DFT results

According to LDA, VZrTi₂Ge₂ (P-4m2) (-1.5% (001) biaxial strain, out-of-plane dimension fixed) has a density of states N(E) averaged over approximately E_F ± 0.2 eV of 0.810 states/eV per atom.
At the PET-OMat-S (machine-learned potential) level, V₅Si (Cmmm) shows an atomic volume of 13.2 Å³ per atom.
According to r2SCAN, D022 niobium trialuminide has an atomic volume of 15.7 Å³ per atom.
According to r2SCAN, SiGe4C (P3m1) has a unit-cell parameter a of 3.749 angstrom, a cell parameter along the c axis of 9.233 angstrom, a calculated density of 4.885 g/cm³, an average nearest-neighbor distance ⟨d_NN⟩ of 2.207 angstrom, a distance from carbon to the closest atom in its first coordination shell of 1.987 angstrom and a maximum distance from C to its first-shell neighbors of 2.243 angstrom.
At the MS-B86bl level, GaBaSi (P-6m2) shows a density of states N(E) averaged over approximately E_F ± 0.4 eV of 0.460 states/eV per atom and a ΔH_mix relative to BaSi₂ (P-3m1) and BaGa₂ (P-3m1) of -25.38 meV per atom.
According to r2SCAN, InV₄C₂As (P-6m2) has a density of states N(E) averaged over approximately E_F ± 0.2 eV of 0.620 states/eV per atom.
According to PBEsol, TiAl₂SrO₆ (R-3) has a stiffness matrix element C33 of 194.2 GPa, a stiffness matrix element C44 of 31.37 GPa, an isotropic Poisson ratio (VRH) of 0.277, a polycrystalline P-wave velocity of 7.401 km/s, a transverse wave speed c_T in a polycrystalline solid of 4.110 km/s and a Θ_D (elastic) of 587.2 K.
According to PET-OMAD-S+D3(BJ) (machine-learned potential), α-zirconium chloronitride (Pmmn) has an atomic volume of 18.4 Å³ per atom. Experiment gives ZrNCl (R-3m) a volume of 17.29 Å³/atom (diffraction).
According to GFN1-xTB (tight binding), Al₅As₄Sb (I-4m2) has a softest optical mode frequency at q = 0 (negative if unstable) of -35.17 cm^-1.
At the MACE-MPA-0 (machine-learned potential) level, Ca2CdO3 (Immm) shows an atomic volume of 14.9 Å³ per atom.
According to WC, Ba₄As (Pm-3m) has an atomic volume of 50.6 Å³ per atom.
According to PET-OMat-S (machine-learned potential), ScIn₅N₆ (P31m) has a shear modulus (VRH average) of 53.96 GPa, a modulus of elasticity (Hill average) of 141.0 GPa, a stiffness matrix element C11 of 198.5 GPa, a stiffness matrix element C12 of 91.32 GPa, a stiffness matrix element C13 of 79.94 GPa and a stiffness matrix element C33 of 193.3 GPa.
At the SCAN level, WTa (Pmm2) shows an atomic volume of 16.8 Å³ per atom.
According to HSE06, In5P2AsNSb (Cm) has a density of states N(E) averaged over approximately E_F ± 0.4 eV of 0.039 states/eV per atom.
At the MACE-MPA-0 (machine-learned potential) level, BiZnAgO₄ (I-4) (remark: doubtful: it relaxed to a cell whose proportions differ from the given one's by over 8%) shows a shear modulus (VRH average) of 10.82 GPa, a modulus of elasticity (Hill average) of 29.71 GPa, a stiffness matrix element C11 of 61.25 GPa, a stiffness matrix element C12 of 41.78 GPa, a stiffness matrix element C13 of 33.90 GPa and a stiffness matrix element C33 of 35.90 GPa.
According to r2SCAN, KSrSCl (R3m) (remark: doubtful) has a m_h* (harmonic average over directions) of 1.806 m0.
According to HSE06, CoLiBr₄ (I-4) has a magnetic moment of 0.00 μB per atom.
At the LDA level, RhNi2Al3 (P4/mmm) shows a heat of formation of -0.83 eV/atom.
At the MACE-MPA-0 (machine-learned potential) level, Sn₂Ag₂LaBa (P-3m1) (remark: without LO-TO splitting) shows an ω_max(Γ) of 134 cm^-1.
According to HSE06, In₂CdSiAs₂P₂ (Fmm2) has an atomic volume of 24.8 Å³ per atom.
At the r²SCAN+SOC level, NbTaGa₂Ba₂O₁₀ (P-1) (-1.2% equibiaxial strain in (001)) shows a theoretical bandgap energy of 3.66 eV.
At the PBEsol level, ZnLiCsS₂ (C2/c) shows a transverse wave speed c_T in a polycrystalline solid of 2.067 km/s and a Θ_D (elastic) of 242.8 K.
According to r2SCAN, MoPdNi2Ge2 (P4mm) has an atomic volume of 13.5 Å³ per atom.
According to LDA, Nb₂SrBa₃O₉ (P-3m1) has a theoretical bandgap energy of 2.90 eV.